DFT results

ZrFeIr4 (space group I4/mmm) / r2SCAN / magnetic moment 0.00 μB per atom
Rb2AuF4 (space group C2/c) / r2SCAN / calculated band gap 1.06 eV
LiCa2P (space group P6_3/mmc) / r2SCAN / formation energy -0.81 eV per atom
YAuSb (space group F-43m) / r2SCAN / formation energy -0.81 eV per atom
K2Ba4S5 (space group P2/m) / HSE06 / calculated least direct gap 2.72 eV
Mg2Ni3Sn (space group P-3m1) / r2SCAN / density 6.75 g/cm³ / energy above competing phases 18 meV/atom / cohesive energy 3.63 eV/atom / states at Fermi level 0.51 per eV per atom
La2AuN (space group P6_3/mmc) / r2SCAN / formation energy -1.06 eV per atom
ordered Ba0.5Ca0.5HgO2 (space group R-3m) / HSEsol / calculated band gap 3.98 eV
Na2FeCuAs2 (space group Ibam) / r2SCAN / magnetic moment 0.00 μB per atom
YIr2B (space group P6_222) / PBE / magnetic moment 0.00 μB per atom
Fe3CrO6 (space group Cm) / r2SCAN+U / largest atomic moment 3.90 μB / magnetisation 0.21 T / lead of parallel spins over the best other order -190 meV per magnetic atom
Mg4Pt3H6 (space group Im-3m) / r2SCAN / magnetic moment 0.00 μB per atom
Ni4BeAs (space group P4/nmm) / r2SCAN (remark: the magnetic order is undecided) / magnetic moment 0.00 μB per atom
BaZnOS (space group Cmcm) / r2SCAN / density 5.32 g/cm³ / energy above competing phases -24 meV/atom
CuCl2 (space group C2/c) / r2SCAN+rVV10 / largest altermagnetic splitting 0.30 eV / mean altermagnetic splitting 0.082 eV / lead of the best altermagnetic order over the best other 1.4 meV per magnetic atom
Ti2MoSn (space group Fm-3m) / r2SCAN / formation energy -0.28 eV per atom
MgCr2Se4 (space group Fd-3m) / r2SCAN / largest atomic moment 2.95 μB / magnetisation 0.45 T
Fe7Co (space group Im-3m) / r2SCAN / largest atomic moment 2.82 μB / magnetisation 2.55 T / size of the spin polarisation at Fermi level 64 %
CaZnSi2O6 clinopyroxene / PBE / volume 11.6 Å³ per atom; vs observed: volume 11.18 Å³/atom (diffraction)
K2SnSe3 (space group P-1) / r2SCAN / calculated band gap 2.15 eV
Cs2NaBi3 (space group P6_3/mmc) / PBE / volume 41.9 Å³ per atom
Pt2RhTe4 (space group R-3m) / r2SCAN+rVV10 / density 10.20 g/cm³ / energy above competing phases 21 meV/atom / cohesive energy 4.41 eV/atom / states at Fermi level 0.61 per eV per atom
BaMgAsH (space group P3m1) / r2SCAN / electronic permittivity by r2SCAN 7.18
LiCoCrO3(PO4) (space group P1) / r2SCAN+U / magnetic moment 0.00 μB per atom
TaSeBr (space group P-1), no spin / r2SCAN / formation energy -0.95 eV per atom
Au3SBr (space group R3m) / r2SCAN+rVV10 / volume 24.9 Å³ per atom
CoCu2 (space group P-3m1), double counting: fixed, kelvin: 600 / PBEsol+DMFT at 600 K with a fixed double counting / magnetic ions' share of the states at the poorer edge of the gap by DMFT, taken as 0 if there is no gap or a wide band sets it 0.0 %
NaZnP (space group P6_3/mmc) / PBE / density 3.21 g/cm³ / energy above competing phases -91 meV/atom / cohesive energy 2.33 eV/atom
KYCo2O5 (space group P4/mmm), double counting: following, kelvin: 600 / PBEsol+DMFT at 600 K, paramagnetic / paramagnet's gap by DMFT 1.8 eV / paramagnet's largest lasting local moment along one axis by DMFT 3.6 μB / largest instantaneous local moment along one axis by DMFT 3.68 μB
NaAlF4 (space group Cmcm) / r2SCAN / electronic permittivity by r2SCAN 1.82
Sr2MnInO5 (space group Ima2) / HSE06 / calculated band gap 3.05 eV
RbMnFeS3 (space group C2/c) / r2SCAN+rVV10 / largest atomic moment 3.99 μB / magnetisation 0.00 T / lead of parallel spins over the best other order -328 meV per magnetic atom